Calculated properties

formula & symmetry & case & theory & average volume per atom [Å³/atom] & experimental value \\
\hline
B2 CuBe & - & - & DFT (PBE) & 10 & volume = 9.82 Å³/atom (diffraction) \\
BaGeTeS & Pmn21 & - & DFT (r2SCAN) & 30 & - \\
LiCuO2 & C2/m & no spin & r2SCAN+U & 9 & - \\
K2(HTeO3)2·H2O & P21 & no spin & r2SCAN+rVV10 & 14 & - \\
ThRuSb & P-62m & - & DFT (r2SCAN) & 22 & - \\
Sc2FeH2 & I4/mmm & - & DFT (r2SCAN) & 12 & - \\
Hg3Ga & Pm-3m & - & DFT (r2SCAN) & 24 & - \\
RbHgS & I4/mmm & - & DFT (r2SCAN) & 42 & - \\
CICl3 & R3m & - & rev-vdW-DF2 & 31 & - \\
4H-SnSe2 & P63mc & - & HSE06+D3 & 25 & SnSe2 (P-3m1): volume = 25.64 Å³/atom (diffraction) \\
Ni5PdGaTe2 & I4mm & - & DFT (r2SCAN) & 15 & - \\
ScTaC2 & R-3m & - & DFT (r2SCAN) & 12 & - \\
CsKAsP2 & Fmmm & - & r2SCAN+rVV10 & 33 & - \\
TlGaS3 & Cmc21 & - & r2SCAN+rVV10 & 23 & - \\
Y3NiGa3Si2 & P-62m & - & DFT (r2SCAN) & 19 & - \\
Cs2Mo3Te3 & P-6m2 & - & DFT (PBEsol) & 31 & - \\
K2NbOBr5 & Imm2 & - & optB86b-vdW & 30 & - \\
GeSb & P-3m1 & - & r2SCAN+rVV10 & 24 & - \\
CsBrF4 & C2/m & - & hybrid DFT (HSE06) & 22 & - \\
Sr2ZnP2 & Ibam & - & DFT (r2SCAN) & 25 & - \\
MgRh2Ga & Fm-3m & - & DFT (r2SCAN) & 14 & - \\
Sc3NiC4 & Immm & - & BEEF-vdW & 11 & - \\
SrHg2P2 & P-3m1 & - & r2SCAN+rVV10 & 24 & - \\
LiCu5P2 & Immm & - & DFT (r2SCAN) & 13 & - \\